Computed values

## SiO2, (0001) film, about 7 Å thick, with S for the outermost O
LAK results
E$_{vac}$ − E$_{VBM}$: 7.55 eV

## (11-20) ordered CdSe$_{0.5}$Te$_{0.5}$ surface (#156), 4.4 Å slab
TPSS results
E$_{vac}$ − E$_{VBM}$: 5.75 eV

## YScInN$_3$, (110) slab, approximately 10 Å thick, with Al on the outermost Y sites
DFT-PBE results
E$_{vac}$ − E$_{VBM}$: 4.44 eV

## Y$_2$O$_3$ (yttrium oxide) (#114), (001) surface, 8.8 Å slab
optB88-vdW results
E$_{vac}$ − E$_{VBM}$: 4.08 eV

## Sb$_2$S$_3$ (antimony trisulfide) (#12), nanosheet, 1 ML
PBE+D3(BJ) results
E$_{vac}$ − E$_{VBM}$: 6.09 eV

## BiSbSTe$_2$ (#12), nanosheet, layer count 2
PBE+D3(BJ) results
E$_{vac}$ − E$_{VBM}$: 4.89 eV

## (001) Ruddlesden-Popper barium orthoplumbate surface (#139), 13.3 Å slab
PBE+D3 results
E$_{vac}$ − E$_{VBM}$: 4.05 eV

## NaN$_3$ (sodium azide) (#12), (100) surface, 11.8 Å slab
HSE06@PBE results
E$_{vac}$ − E$_{VBM}$: 6.30 eV

## SnO$_2$ (tin dioxide), (001) slab, approximately 8 Å thick, with Si on the outermost Sn sites
DFT-HSE06 results
E$_{vac}$ − E$_{VBM}$: 8.99 eV

## zincite (zinc oxide), (11-20) surface, 9.9 Å slab
DFT-PBEsol results
E$_{vac}$ − E$_{VBM}$: 6.16 eV
measured: ZnO (P63mc): ionisation energy = 7.82 eV (photothreshold)

## BiSb$_3$Se$_2$Te$_4$, nanosheet
revPBE results
E$_{vac}$ − E$_{VBM}$: 5.08 eV

## CdSe (cadmium selenide), (10-10) slab, approximately 15 Å thick, with S on the outermost Se sites
PBE0@PBE results
E$_{vac}$ − E$_{VBM}$: 6.74 eV

## HfO2 (P42/nmc), (100) surface, 7.1 Å film
rev-vdW-DF2 results
E$_{vac}$ − E$_{VBM}$: 6.12 eV

## antimonselite (antimony selenide), nanosheet, layer count 2
PBEsol+D3(BJ) results
E$_{vac}$ − E$_{VBM}$: 5.07 eV
measured: Sb2Se3 (orthorhombic, Pbnm setting, Pnma): ionisation energy = 5.13 eV ((100) face, XPS valence band edge and secondary electron cut-off)

## (001) ordered Hf$_{0.5}$Zr$_{0.5}$O$_2$ surface (#14), 10.7 Å slab
DFT-PBE results
E$_{vac}$ − E$_{VBM}$: 6.55 eV

## Mg$_3$P$_2$ (magnesium phosphide) (#164), (0001) surface, 13.0 Å slab
DFT-PBE results
E$_{vac}$ − E$_{VBM}$: 3.86 eV

## wurtzite GaP (P63mc), (10-10) surface, 10.1 Å film
DFT-PBE results
E$_{vac}$ − E$_{VBM}$: 5.26 eV
measured: GaP (F-43m): ionisation energy = 5.86 eV

## sylvite (potassium chloride), (110) surface, 11.0 Å slab
HSE06@PBE results
E$_{vac}$ − E$_{VBM}$: 6.78 eV
measured: KCl (Fm-3m): ionisation energy = 8.6 eV (slow-electron absorption)

## (110) vacancy-ordered double perovskite cesium hexachlorostannate surface, 7.3 Å slab
DFT-PBEsol results
E$_{vac}$ − E$_{VBM}$: 7.19 eV

## ZrO$_2$ (zirconia) (#137), (100) surface, 9.1 Å slab
DFT-r2SCAN results
E$_{vac}$ − E$_{VBM}$: 5.29 eV

## (010) Al$_2$GaP$_2$As surface (#44), 5.9 Å slab
DFT-PBEsol results
E$_{vac}$ − E$_{VBM}$: 5.25 eV

## CsInI2(10-10) (#164), 9.0 Å thick film
HSE06@PBE results
E$_{vac}$ − E$_{VBM}$: 5.65 eV

## PbSb$_2$Te$_4$, nanosheet
DFT-r2SCAN results
E$_{vac}$ − E$_{VBM}$: 5.26 eV

## (11-20) ordered Mg$_{0.5}$Cd$_{0.5}$S surface (#156), 6.1 Å slab
DFT-r2SCAN results
E$_{vac}$ − E$_{VBM}$: 6.44 eV

## CdSnSb2 (P3m1), (11-20) surface, 9.2 Å film
optB88-vdW results
E$_{vac}$ − E$_{VBM}$: 4.66 eV

## GaAlSb2 (P3m1), (11-20) surface, 6.5 Å film
HSE06@PBE results
E$_{vac}$ − E$_{VBM}$: 5.27 eV

## K2NaAlF6 (Fm-3m), (110) surface, 5.7 Å film
DFT-r2SCAN results
E$_{vac}$ − E$_{VBM}$: 7.75 eV

## Li$_3$PS$_4$ (lithium thiophosphate) (#121), (100) surface, 11.1 Å slab
DFT-PBEsol results
E$_{vac}$ − E$_{VBM}$: 5.72 eV

## AgCuS (silver copper sulfide) (#62), (010) surface, 5.9 Å slab
DFT-r2SCAN results
E$_{vac}$ − E$_{VBM}$: 5.40 eV

## GaSb (gallium antimonide), (110) slab, thickness ≈ 9 Å
DFT-PBEsol results
E$_{vac}$ − E$_{VBM}$: 4.55 eV

## 2H-WTe2 (P63/mmc), sheet, 1 layer
DFT (LDA) results
E$_{vac}$ − E$_{VBM}$: 4.91 eV

## As$_2$Se$_3$ (arsenic triselenide) (#14), nanosheet, 1 ML
PBE+D3(BJ) results
E$_{vac}$ − E$_{VBM}$: 5.22 eV